First-principles data

compound & symmetry & case & functional & volume per atom [A^3/atom] & experiment \\
\hline
HgInPTe & R3m & - & r2SCAN+SOC & 29.9 & - \\
PbGeTe$_{4}$ & #97 & ε$_{biax}$ = +0.5% in the (001) plane & HSE06 & 30.9 & - \\
CrNi2 & Cmcm & - & PBEsol & 10.5 & - \\
SnNb$_{5}$ & #65 & - & r²SCAN & 18.5 & - \\
NaHTe & #11 & - & AM05 & 24.1 & - \\
Ti3S2Se2Te2 & P3m1 & - & rVV10 & 23.4 & - \\
AlInSc$_{2}$N$_{4}$ & #166 & ε$_{biax}$ = +1.5% in the (0001) plane & rMS-RPBEl & 11.4 & - \\
Sr$_{4}$SiGeO$_{8}$ & #22 & - & rigid-ion Morse (force field) & 16.2 & - \\
Mg2NiCu & Fm-3m & - & PBEsol & 14.3 & - \\
ZnAu$_{6}$Mo & #123 & - & HSE06 & 17.4 & - \\
Ti4Zr4BiSb3 & Amm2 & - & PBEsol & 20.6 & - \\
PdAu & #59 & - & r²SCAN & 16.2 & - \\
Ca$_{5}$SrO$_{6}$ & #12 & ε$_{biax}$ = -1.5% in the (001) plane & SevenNet-0 (machine-learned potential) & 14.4 & - \\
AgPd$_{3}$ & #25 & - & HSE06 & 15.6 & - \\
MnCrV$_{4}$ & #123 & - & PBEsol & 12.1 & - \\
AlAuNi$_{2}$ & #123 & - & OFR2 & 12.6 & - \\
IrRbS$_{2}$ & #160 & - & r²SCAN & 21.2 & - \\
NiSn$_{3}$N & #63 & - & PBEsol & 17.1 & - \\
TiGeO$_{4}$ & #65 & - & r2SCAN+D3(BJ)-ATM & 9.8 & - \\
LiSnSb & P3m1 & - & LDA & 24.8 & - \\
BaSrAsSbO6 & Cm & - & HSE06 & 14.1 & - \\
Sc$_{2}$Cl$_{2}$I$_{3}$Br & #1 & - & r2SCAN+D3(BJ) & 34.3 & - \\
LiInS$_{2}$ (lithium thioindate) & #140 & - & PBEsol & 19.9 & LiInS2 (Pna21): volume = 22.43 Å³/atom (diffraction) \\
VIrAl2 & P4/mmm & - & PBEsol & 13.8 & - \\
In3BN4 & P-43m & - & GFN1-xTB (tight binding) & 14.0 & - \\
Bi$_{2}$PdCaO$_{6}$ & #146 & - & SevenNet-l3i5 (machine-learned potential) & 14.7 & - \\
PdRuAl$_{2}$ & #225 & - & PET-OMAD-S (machine-learned potential) & 13.4 & - \\
La2RuCuZn4 & Amm2 & - & HSE06 & 19.7 & - \\
GaAgPdCa & #160 & - & PET-OMAD-S (machine-learned potential) & 20.2 & - \\
Cu$_{2}$Pt$_{3}$Pd$_{3}$ & #71 & - & HSE06 & 14.2 & - \\
GaZnY & #186 & P = 4 GPa & PBEsol & 18.5 & - \\
MgPb$_{2}$SSe$_{2}$ & #44 & -0.75% uniaxial deformation along [100] & LDA & 24.0 & - \\